Task: estimate the r²SCAN+rVV10 result for NiCeC2 (space group Amm2) (remark: in its own antiferromagnetic order).
Answer: net moment 0.00 μB/atom

Task: estimate the r²SCAN+D3 result for AlGdO3 perovskite (remark: in its own antiferromagnetic order).
Answer: net moment 0.00 μB/atom

Q: What does BLYP give for α-Sc?
A: The net moment is 0.00 μB/atom.

Task: estimate the DFT-HSE06 result for CuGd2O4 (space group I4/mmm) (remark: in its own antiferromagnetic order).
Answer: net moment 0.00 μB/atom

Task: estimate the DFT-PBE result for TiEuO3 (space group Pm-3m) (remark: in its own antiferromagnetic order).
Answer: net moment 0.00 μB/atom
Measurements on TiEuO3 (perovskite, slightly tetragonal at low temperature, I4/mcm) find a saturation moment per atom of 1.346 μB (powder, SQUID magnetometry).

Q: What does HSE06+D3 give for Heusler InHfPd2?
A: The net moment is 0.00 μB/atom.

Q: What does PBE0 give for CuCa2O3 (space group Immm) (remark: in its own antiferromagnetic order)?
A: The net moment is 0.00 μB/atom.

Task: estimate the rev-vdW-DF2 result for hexagonal Laves phase Os2Y.
Answer: net moment 0.00 μB/atom

Q: What does rev-vdW-DF2 give for Ru2USi2 (space group I4/mmm) (remark: in its own antiferromagnetic order)?
A: The net moment is 0.00 μB/atom.

Task: estimate the r²SCAN+U+rVV10 result for CsMnBr3 (space group P63/mmc) (remark: in its own antiferromagnetic order).
Answer: net moment 0.00 μB/atom

Task: estimate the revTPSS result for NaOsO3 (space group Pnma) (remark: in its own antiferromagnetic order).
Answer: net moment 0.00 μB/atom

Q: What does DFT-HSE06 give for Fe2SrAs2 (space group I4/mmm) (remark: in its own antiferromagnetic order)?
A: The net moment is 0.00 μB/atom.